## PdPt3Si8 [Pm-3m]
r2SCAN results
cell volume per atom: 16 A^3/atom

## hexagonal hafnium zinc carbide (Hf4ZnC3) [P6_3/mmc]
PBEsol results
cell volume per atom: 14 A^3/atom

## orthorhombic C10H6N4O4 [Fmmm], 0.5 GPa
r²SCAN+D3(BJ) results
cell volume per atom: 9 A^3/atom
lab value: C10H6N4O4 (Fmmm) at ambient pressure: volume = 9.86 Å³/atom (293 K, diffraction)

## hexagonal Al [P6/mmm]
HSE06 results
cell volume per atom: 17 A^3/atom
lab value: Al (Fm-3m): volume = 16.41 Å³/atom (diffraction)

## Hg8Se3Te5 [P3m1]
PBEsol results
cell volume per atom: 32 A^3/atom

## cubic intermetallic Ta3Os [Pm-3n], -0.75% strain applied along the [110] axis
MACE-MPA-0 (machine-learned potential) results
cell volume per atom: 17 A^3/atom

## rhombohedral intermetallic Zr2NbMo3 [R-3m]
mBEEF results
cell volume per atom: 18 A^3/atom

## monoclinic Bi3SbS3 [P2_1/m], +1% isotropic strain within the (100) plane
r2SCAN results
cell volume per atom: 32 A^3/atom

## rhombohedral lanthanum lead tin oxide (La2PbSnO6) [R3]
HSE06 results
cell volume per atom: 16 A^3/atom

## BaCaHgP2 [P1], P1 order with 57% unlike pairs
PBEsol results
cell volume per atom: 26 A^3/atom

## D022 NbPd3 [I4/mmm]
r2SCAN results
cell volume per atom: 15 A^3/atom
lab value: volume = 15.01 Å³/atom (diffraction)

## PbCdSTe [R3m], +1.5% biaxial strain in the (0001) plane
MACE-MPA-0 (machine-learned potential) results
cell volume per atom: 28 A^3/atom